DFT results

formula  space group  system  functional  remark  ionization potential (IP) [eV]  expt.
ordered In0.5Ga0.5P(100) surface  Pmn21  4.0 Å film  PBEsol  -  5.70  -
Sn3STe2  P-3m1  (10-10) surface, 15.0 Å film  LDA  -  4.48  -
Li2SbNbO6(010) surface  Amm2  10.0 Å film  PBEsol  -  7.56  -
MgZn2Se3(11-20) surface  P3m1  4.1 Å film  PBEsol  -  5.92  -
ordered WS1.5Se0.5  Cm  nanosheet, 2 layers  PBEsol  doubtful  4.98  -
r-BN  R3m  sheet, 3 layers  LDA  doubtful  5.90  -
fergusonite YNbO4(010) surface  -  5.5 Å film  r2SCAN+D3(BJ)-ATM  -  7.41  -
KInTe2(101) surface  I4/mcm  11.3 Å film  PBE  -  4.81  -
A-type Sc2O3(0001) surface  -  22.2 Å film  LDA  -  7.29  -
orthorhombic tridymite (SiO2)  C2221  (110) slab, 13.1 Å film  PBE  -  6.56  SiO2 (amorphous): ionisation energy = 9.4 eV
ordered Ge0.5Si0.5O2(100) surface  Cmmm  9.2 Å film  r2SCAN  -  8.16  -
scheelite LuVO4(001) surface  -  11.0 Å film  PBE  -  7.35  -
HfZrTi2O8(010) surface  Imm2  10.1 Å film  PBEsol  -  7.13  -
ordered Ga0.5Al0.5P(100) surface  Pmn21  7.7 Å film  HSE06@PBE  -  6.16  -
Pb2SeTe  R-3m  (11-20) surface, 4.4 Å film  PBEsol  -  4.76  -
GeSb2S2Te2  R3m  nanosheet, 1 layer  LDA  doubtful  5.70  -
GaTe  -  point defect V_Te (q = 0) in a sheet, under +2.4% of biaxial strain in its plane, 36-atom cell  PBE  doubtful  4.95  -
Mg2CdHg2S5(100) surface  I-4m2  6.1 Å film  HSEsol  doubtful: the cells may differ in a second way, such as a distortion that only some of them made, so their differences needn't come from the stated change  6.32  -
KCl(110) surface  -  6.6 Å film  HSE06@PBE  -  6.66  KCl (Fm-3m): ionisation energy = 8.6 eV (slow-electron absorption)
ordered Ge0.75Sn0.25(11-20) surface  R3m  8.5 Å film, hydrogen-capped  PBE  -  4.53  -
OsSe2  Pnnm  (010) surface, 11.9 Å film  PW91  -  4.92  -
In6TeS5  -  nanosheet  HSE06  doubtful  6.50  -
ordered ZnS0.75Se0.25(010) surface  Cm  9.8 Å film  HSE06@PBE  -  6.73  -
GaAl2Sb3  P3m1  (11-20) surface, 4.4 Å film  HSE06@PBE  -  5.35  -